PBEsol run on Y2ScInN4 [R3m], -3% biaxial strain in the (0001) plane finished: hole effective mass (harmonic mean over directions) = 0.415 m0, strain energy E_s = 31.52 meV/atom, average in-plane normal stress (+ tensile, − compressive) = -13.31 GPa
MACE-MPA-0 (machine-learned potential) run on MoFeCo3Cu3 [P-4m2] (remark: without LO-TO splitting) finished: highest phonon wavenumber at q = 0 (without LO–TO splitting) = 242 cm-1
PBE run on tetragonal scheelite NaO₄I, (001)-plane biaxial strain: +1.5% finished: effective mass of electrons = 0.55 m0
MACE-MPA-0+D3(BJ) (machine-learned potential) run on BeHgZnTe3 [Cm] finished: shear modulus (VRH average) = 20.28 GPa, Hill Young's modulus E_H = 53.96 GPa, Poisson's ratio (Hill) = 0.331, polycrystalline longitudinal elastic wave velocity v_l = 3.518 km s⁻¹, v_t (polycrystal) = 1.770 km s⁻¹, θ_D^el = 194.3 K
PBEsol run on TeMoN₃F₃ [Cm, No. 8] (remark: doubtful) finished: effective mass of electrons = 1.55 m0
PBEsol run on wurtzite MgO [P63mc] finished: shear modulus (VRH average) = 41.08 GPa, Hill Young's modulus E_H = 110.0 GPa, elastic constant C11 = 195.5 GPa, elastic constant C12 = 104.4 GPa, elastic constant C13 = 100.1 GPa [experiment: MgO (cubic, Fm-3m): Young's modulus 320 GPa; MgO (rock salt, Fm-3m): shear modulus 130 GPa (293 K)]
PET-OMat-S (machine-learned potential) run on TaNb2N3 [P21/m], +2% uniaxial strain along [001] finished: average volume per atom = 11.0 Å³ per atom
PET-OMat-S (machine-learned potential) run on NiSbS₄ [P2/m, No. 10] (remark: doubtful: it relaxed to a cell whose proportions differ from the given one's by over 8%) finished: formation energy = -0.13 eV/atom
r2SCAN run on yttrium orthoaluminate [R3̄c, No. 167] finished: energy difference ΔE with respect to the Pm3̄m phase = -94.19 meV/atom
PBEsol run on CoPdSi₂ [Pmm2, No. 25], lattice fixed to that of CoNiSi₂ finished: near-Fermi-level density of states (DOS, window half-width ≈ 0.2 eV) = 0.377 states/eV per atom, mean carrier speed at the Fermi energy = 3.985 10⁵ m/s, spin polarization near the Fermi level = -27.09 %, maximum spin magnetic moment on a single atom = 0.269 μ_B
PBE run on ZrWPBr [Pmm2] finished: formation energy = -0.41 eV/atom
PBEsol run on MnFePd₆ [P4/mmm, No. 123], (001)-plane biaxial strain: -1.5% finished: near-Fermi-level density of states (DOS, window half-width ≈ 0.2 eV) = 0.698 states/eV per atom, spin polarization near the Fermi level = -19.42 %, maximum spin magnetic moment on a single atom = 3.786 μ_B, strain energy E_s = 4.613 meV/atom, average in-plane normal stress (+ tensile, − compressive) = -3.568 GPa
PBE+D4 run on P [Cmce], +0.8% biaxial strain in the (010) plane finished: average volume per atom = 18.0 Å³ per atom [experiment: unstrained P (Cmce): volume 19.03 Å³/atom (293 K, diffraction)]
PBEsol run on Sn₂GeSi₃N₈ [Pm, No. 6], (001)-plane biaxial strain: -2% finished: cell length a = 7.827 Å, b-axis lattice constant = 3.031 Å, lattice parameter c = 8.049 Å, mass density = 4.932 g/cm^3, mean nearest-neighbour distance = 1.784 Å, shortest center-to-vertex distance in the Sn coordination polyhedron = 1.959 Å
BLYP run on LiCdF₃ [Pm3̄m, No. 221] finished: average volume per atom = 17.6 Å³ per atom
vdW-DF-C09 run on Ba₂SnTiO₆ [Fm3̄m, No. 225], (001)-plane biaxial strain: +2% finished: average volume per atom = 13.8 Å³ per atom
PBE run on wurtzite aluminum antimonide, (112̄0)-plane biaxial strain: -1.2% (remark: without LO-TO splitting) finished: highest phonon wavenumber at q = 0 (without LO–TO splitting) = 319 cm-1 [experiment: unstrained AlSb (F-43m): highest zone-centre phonon 319 cm⁻¹ (infrared reststrahlen reflectivity)]
optB88-vdW run on Ni3B [Pnma] finished: near-Fermi-level density of states (DOS, window half-width ≈ 0.4 eV) = 0.921 states/eV per atom
r2SCAN run on SnGeSi2O8 [P1], +3% biaxial strain in the (001) plane finished: maximum first-shell Ge–neighbour separation r_max = 1.755 Å, out-of-plane strain normal to (001) = -1.440 %
LDA run on InB₂PAs₂ [P3m1, No. 156] finished: average volume per atom = 16.6 Å³ per atom
PBEsol run on Ti₃Pd₃Ga₂B [Amm2, No. 38] finished: average volume per atom = 14.0 Å³ per atom
PBEsol run on ordered MgS₀.₅Se₀.₅ [P4̄m2, No. 115], uniaxially strained by +1% along [110] finished: average volume per atom = 24.3 Å³ per atom
PBEsol run on cubic calcium zirconate [Pm3̄m, No. 221] finished: mass density = 4.318 g/cm^3, mean nearest-neighbour distance = 2.220 Å, cell length a = 4.101 Å, average Zr-site bond length (6 nearest neighbors) = 2.050 Å [experiment: a = 4.02 Å (diffraction); CaZrO3 (perovskite type, Pnma): density 4.621 g/cm³ (X-ray cell volume)]
GLLB-SC run on ordered WS₀.₇₅Se₁.₂₅ [P3m1, No. 156], P3m1 ordering, 30% unlike pairs finished: calculated lowest direct bandgap = 1.557 eV